Calculated properties

crystal, symmetry, case, functional, remark, result, expt.
HfTiB2, "P2_1/m, No. 11", "(001) biaxial strain, ε = +1%", DFT-LDA, -, "density of states within about 0.2 eV of the Fermi level 0.522 states/eV per atom; energy relative to the unstrained cell 3.458 meV/atom; mean in-plane stress, positive in tension 4.716 GPa", -
SnPbSeTe, "R3m, No. 160", -, HSE06 hybrid DFT, -, computed band gap 0.5 eV, -
Al3InP4, "P-43m, No. 215", -, DFT-LDA, -, volume 21 Å³ per atom, -
BaPb2P2, "P-3m1, No. 164", -, DFT (PBEsol), doubtful: the gap is so narrow that the bands may be crossed or inverted, computed band gap 0.1 eV, -
SnIn2Se2Te2, -, sheet, rVV10, doubtful, work function 5.2 eV, -
γ-Ba4Ta2O9, "P6_3/m, No. 176", +2.4% biaxial (0001) strain at constant perpendicular cell length, DFT (PBEsol), without LO-TO splitting, highest zone-center phonon 758 cm⁻¹, -
TiWSi4, "Amm2, No. 38", -, r2SCAN meta-GGA, -, volume 14 Å³ per atom, -
W2Mo2Se7Te, "Pm, No. 6", +2% biaxial (001) strain at constant perpendicular cell length, GFN1-xTB (tight binding), -, "energy relative to the unstrained cell 7.991 meV/atom; mean in-plane stress, positive in tension 3.172 GPa", -
Li2CoHfF8, I-4, -, PBE+U, -, formation energy -3.4 eV per atom, -
SnPtS4, -, isolated sheet, DFT (PBE), -, electron affinity 4.9 eV, -
PbSi4C7, P-6, -, DFT-LDA, doubtful: the gap is so narrow that the bands may be crossed or inverted, computed smallest direct gap 0.127 eV, -
MgGeO3 ilmenite, -, -, SCAN, -, computed band gap 4.6 eV, "MgGeO3 (Pbca): optical gap 5.68 eV (polycrystal, 295 K, diffuse reflectance)"